Calculated properties

Q: What does PET-OMat-S (machine-learned potential) give for SrZnO2 [Pnma] (at 8 GPa)?
A: The atomic volume is 13.0 A^3/atom.
In the lab, SrZnO2 (Pnma) at ambient pressure shows a volume of 13.90 Å³/atom (diffraction).

Q: What does r2SCAN+rVV10 give for MnAu5 [Cmmm]?
A: The atomic volume is 16.9 A^3/atom.

Task: estimate the PET-OMAD-S (machine-learned potential) result for LuIn3GaN5 [R3m].
Answer: Voigt–Reuss–Hill shear modulus 47.58 GPa, aggregate Young's modulus Y (VRH) 127.8 GPa, elastic stiffness constant C11 212.6 GPa, elastic stiffness constant C12 98.61 GPa, elastic stiffness constant C13 87.35 GPa and elastic stiffness constant C33 246.5 GPa

Task: estimate the rVV10 result for WSnPtS6 [Cm].
Answer: atomic volume 21.4 A^3/atom

Q: What does AM05 give for V2WB6 [R-3m]?
A: The N(E) within ~0.2 eV of E_F is 0.451 states/eV per atom.

Task: estimate the rVV10 result for CdSnGeO2Br2 [Cm] (remark: doubtful: the cell and its end members may not have kept one structure).
Answer: mixing energy relative to CdSn2O2Br2 and CdGe2O2Br2 in the C2/m structure 2.691 meV atom⁻¹

Q: What does N12-SX give for BaMg3 [P63/mmc] (keeping the CaMg3 lattice)?
A: The calculated VBM–CBM gap is 0.00 eV.

Task: estimate the r2SCAN+rVV10 result for SnSi6C [Pm] (-2.25% (100) biaxial strain, out-of-plane dimension fixed).
Answer: calculated VBM–CBM gap 0.00 eV

Q: What does PET-MAD-S 1.6+D3(BJ) (machine-learned potential) give for NaAlP2Se3S3 [P1]?
A: The bulk modulus B is 28 GPa.

Q: What does SevenNet-0 (machine-learned potential) give for Ba2InO4 [I4/mmm]?
A: The atomic volume is 17.8 A^3/atom.

Task: estimate the r²SCAN result for Ti5Zn [P4/mmm].
Answer: N(E) within ~0.2 eV of E_F 1.296 states/eV per atom, intraband plasma frequency ω_p (isotropic average) 3.920 eV, basal-plane Drude plasma energy ħω_p 4.200 eV, Drude plasma energy ħω_p along the c axis 3.288 eV, directionally averaged resistivity–mean free path product 9.230 10⁻¹⁶ Ω m² and in-plane ρλ product 7.498 10⁻¹⁶ Ω m²

Task: estimate the LDA result for Cu3Zn2Sb [P-3m1].
Answer: N(E) within ~0.2 eV of E_F 0.305 states/eV per atom

Task: estimate the SevenNet-0 (machine-learned potential) result for Ag5InF8 [I-4] (remark: without LO-TO splitting).
Answer: ω_max(Γ) 368 cm⁻¹

Task: estimate the WC result for Sr2PdO4 [Cmmm].
Answer: electron effective mass m* 2.16 m_0

Task: estimate the GGA-PBEsol result for ordered Rb0.5Li0.5Cl [P4/nmm].
Answer: minimum optical phonon frequency ω_min at the Γ point (imaginary modes negative) 38.72 cm⁻¹

Q: What does HSE give for TaSi [Pnma] (+1% strain applied along the [001] axis)?
A: The N(E) within ~0.2 eV of E_F is 0.400 states/eV per atom, the ΔE vs. the undeformed cell is 1.628 meV atom⁻¹ and the applied uniaxial stress (σ > 0 for tension) is 3.410 GPa.